First-principles data

[PBE] GaInN2 (#156), (0001) biaxial strain, ε∥ = +2.4%, ε⊥ = 0 (remark: doubtful: the gap is so narrow that the bands may be inverted): directional harmonic mean hole mass ⟨1/mh*⟩⁻¹ = 0.111 m0
[PBEsol] Cu2TaTi (#187) (remark: without LO-TO splitting): highest-frequency Γ mode without LO–TO splitting = 245 cm^-1
[PBE] AgMo3 (#221): lowest q = 0 optical phonon frequency ν_opt (minus sign if imaginary) = 148.0 cm^-1
[PBE] AlB2-type LuB2: lowest q = 0 optical phonon frequency ν_opt (minus sign if imaginary) = 349.8 cm^-1
[LDA] zinc-blende AlP (F-43m): arithmetic mean of the Voigt and Reuss shear moduli = 47.48 GPa, Young's modulus (Voigt–Reuss–Hill average) = 121.1 GPa, single-crystal elastic constant C11 = 132.8 GPa, single-crystal elastic constant C12 = 68.65 GPa, single-crystal elastic constant C44 = 61.78 GPa, frequency of the highest optical mode at Γ in the computed cell = 441.5 cm^-1
[PBEsol] alpha-CsCl: theoretical band gap Eg = 5.23 eV; vs experimental value: band gap 8.3 eV
[PBEsol] zinc-blende GaAs: a = 5.690 Å, mass per unit volume = 5.215 g/cm³, average nearest-neighbor distance ⟨dNN⟩ = 2.464 Å, shortest Ga nearest-neighbour distance = 2.464 Å, maximum first-shell bond length around gallium = 2.464 Å; vs experimental value: a = 5.65 Å (unstrained), density 5.316 g/cm³ (zincblende, 300 K)
[PBE+D3] KO3Br (#160): V/N = 17.8 Å^3/atom; vs experimental value: volume 16.95 Å³/atom (diffraction)
[PBEsol] B20 AlPt, under 7.5 GPa pressure: theoretical band gap Eg = 0.00 eV; vs experimental value: AlPt (cubic chiral B20 (FeSi type), P213) at ambient pressure: band gap 0 eV (metallic, no gap)
[PBEsol] wurtzite BeO (P63mc), at 6 GPa: V/N = 6.7 Å^3/atom; vs experimental value: BeO (P63mc) at ambient pressure: volume 6.90 Å³/atom (diffraction)
[r²SCAN+rVV10+SOC] MoWN2 (#156): formation energy = -0.21 eV per atom
[r2SCAN] TiTaNb2 (P4mm), on the lattice of TiTaMo2: DOS near EF (about ±0.2 eV) = 1.428 states/eV per atom, average Fermi velocity = 4.233 10⁵ m/s, isotropically averaged Drude plasma energy = 7.247 eV, intraband plasma energy for polarisation parallel to the basal plane = 7.728 eV, c-axis Drude plasma frequency = 6.173 eV, (ρλ)_avg over directions = 4.839 10⁻¹⁶ Ω m²